compound  space group  case  theory  remark  result  experiment
Sc7P3  P63mc  neutral Sc interstitial, 40-atom cell  OFR2  -  electronic DOS in a window of about ±0.4 eV centered on the Fermi energy 0.930 states/eV per atom  -
FeCo<sub>3</sub>Ni<sub>3</sub>  No. 176  neutral nickel on the cobalt site (NiCo), supercell size: 28 atoms  r²SCAN  -  electronic DOS in a window of about ±0.4 eV centered on the Fermi energy 0.654 states/eV per atom; spin polarization P close to the Fermi level -58.56 %; cell spin magnetic moment 40.05 μB; largest local spin magnetic moment μ<sub>spin</sub> 3.025 μB  -
SrCuMnGe<sub>2</sub>(100)  No. 119  6.3 Å thick layer  r²SCAN  -  electronic DOS in a window of about ±0.2 eV centered on the Fermi energy 0.442 states/eV per atom; largest local spin magnetic moment μ<sub>spin</sub> 3.858 μB  -
Sr<sub>2</sub>Pd<sub>4</sub>Zn<sub>5</sub>  No. 69  neutral vacancy on the palladium sublattice (VPd), supercell size: 33 atoms  r²SCAN  -  mean outward displacement of first-shell atoms from the defect site -0.022 Å; displacement d<sub>max</sub> of the most displaced host atom 0.119 Å  -
WC-type NbN  P-6m2  Zn substituting for Nb, 5.56% Zn  MS-PBEl  -  electronic DOS in a window of about ±0.4 eV centered on the Fermi energy 0.226 states/eV per atom  -
Mn<sub>2</sub>Pd<sub>3</sub>  No. 139  platinum dopant on a palladium site (PtPd) (next to 5 Mn and 9 Pd), 6.67% Pt doping  PBEsol  not the ground state  cell spin magnetic moment 44.47 μB; largest local spin magnetic moment μ<sub>spin</sub> 3.897 μB  -
Ti2Nb3Ru5  C2/m  (100) surface, 6.5 Å film  r²SCAN  -  vacuum work function 3.80 eV  -
Ba<sub>3</sub>SrSeTe<sub>3</sub>  No. 38  -  r²SCAN  -  calculated density 4.905 g/cm3; average distance from each atom to its closest neighbor 3.373 Å; a-axis length 4.869 Å; length of lattice vector b 13.72 Å; c-axis length 9.747 Å; average nearest-neighbor distance around Ba (CN = 6) 3.459 Å  -
Sr<sub>2</sub>MgSn(110)  No. 225  11.3 Å thick layer  r²SCAN  -  average distance from each atom to its closest neighbor 3.443 Å; vertical distance between the film's topmost and bottommost nuclei 9.090 Å; minimum distance between any two atoms 3.408 Å  -
Zn2MnNbO6  P1  -  HSE06  -  enthalpy of formation -2.01 eV/atom  -
TaV<sub>2</sub>Si<sub>6</sub>  No. 21  hafnium dopant on a tantalum site (Hf<sub>Ta</sub>), 1 out of 4  r²SCAN  -  electronic DOS in a window of about ±0.4 eV centered on the Fermi energy 0.366 states/eV per atom  -
3R delafossite YCuO<sub>2</sub>  -  -  HSE06  -  computed largest eigenvalue gap in the neighborhood of the Fermi level 3.931 eV; computed occupied-unoccupied gap 3.931 eV  YCuO2 (phase not stated): optical gap 3.5 eV
Pb<sub>7</sub>S<sub>3</sub>Se<sub>3</sub>Te  No. 8  sodium dopant on a lead site (NaPb) (site 2 of 7), 1 out of 21  r²SCAN-L  doubtful: it includes the strain energy of another functional's geometry  substitutional energy -0.51 eV  -
AcHO<sub>2</sub>(100)  No. 4  8.5 Å thick layer  HISS  -  computed direct band gap 5.130 eV  -
NiCu<sub>2</sub>Sn<sub>4</sub>(010)  No. 12  4.1 Å thick layer  r²SCAN  -  electronic DOS in a window of about ±0.2 eV centered on the Fermi energy 0.531 states/eV per atom  -
Y<sub>6</sub>RhZn  No. 12  aluminum dopant on a zinc site (AlZn), 1 out of 4  r²SCAN  -  a-axis length 6.969 Å; length of lattice vector b 6.969 Å; c-axis length 9.763 Å; ⟨d⟩ from the doped site to its 8 NNs 3.039 Å; ΔV<sub>atom</sub>/V<sub>atom</sub> 0.376 %  -
Cu2Pt2NiAl5  Amm2  -  r²SCAN  -  atomic volume 13.4 Å3/atom  -
La<sub>2</sub>Pd<sub>6</sub>Al(10-10)  No. 164  19.8 Å thick layer  r²SCAN  -  surface energy per unit area 1.34 J m-2  -
AuAg<sub>2</sub>In  No. 119  mercury dopant on an indium site (HgIn), 1 out of 8  HSE06  -  substitutional energy 0.34 eV  -
MgSc3Ir2  P4/mmm  (110) surface, 6.6 Å film  r²SCAN+SOC  -  vacuum work function 3.73 eV  -
LaPdGa5  P4/mmm  neutral C interstitial, 28-atom cell, from the pure elements  r²SCAN  -  E<sub>f</sub> 1.12 eV  -
SnSb<sub>2</sub>Te<sub>4</sub>  No. 166  bismuth dopant on a tin site (BiSn), 1 out of 4  HSE06  doubtful: it includes the strain energy of another functional's geometry  substitutional energy 0.76 eV  -
hexagonal close-packed Ni  -  -  r²SCAN  -  electronic DOS in a window of about ±0.2 eV centered on the Fermi energy 1.681 states/eV per atom; mean Fermi velocity ⟨v<sub>F</sub>⟩ 2.374 10⁵ m/s; spin polarization P close to the Fermi level -82.61 %; largest local spin magnetic moment μ<sub>spin</sub> 0.771 μB  Ni (Fm-3m): ordered moment 0.6 μB (for Ni, reduced to saturation at 0 K)
V<sub>5</sub>Si(010)  No. 65  18.3 Å thick layer  r²SCAN  -  vacuum work function 5.08 eV  -
Mn<sub>6</sub>Co<sub>5</sub>Ga  No. 65  -  PBEsol  -  net spin moment 1.98 μB per atom  -
FeSbSe(100)  No. 14  11.3 Å thick layer  r²SCAN+rVV10  -  CBM depth below vacuum 4.72 eV  -
Hf3TiTa4Si4  Amm2  -  PET-OMAD-S (machine-learned potential)  -  enthalpy of formation -0.67 eV/atom  -
Y<sub>6</sub>Ir<sub>3</sub>CoNi<sub>2</sub>Zn<sub>3</sub>  No. 44  -  PBEsol  -  atomic volume 18.6 Å3/atom  -
CsGaCl<sub>3</sub>  No. 2  -  SevenNet-l3i5 (machine-learned potential)  without LO-TO splitting  highest phonon wavenumber at q = 0 (without LO–TO splitting) 326 cm-1  -
MgZnGaAl<sub>2</sub>  No. 107  -  AM05  -  electronic DOS in a window of about ±0.4 eV centered on the Fermi energy 0.237 states/eV per atom  -
TiMnIrSn(110)  No. 216  6.5 Å thick layer  PBEsol  -  largest local spin magnetic moment μ<sub>spin</sub> 3.642 μB  -
PbSnS<sub>2</sub>(100)  No. 59  6.2 Å thick layer  TASK  -  vacuum work function 3.41 eV  Sn0.5Pb0.5S (alloy, orthorhombic layered (SnS type), Pnma): work function 4.2 eV (film, (100) face, UPS)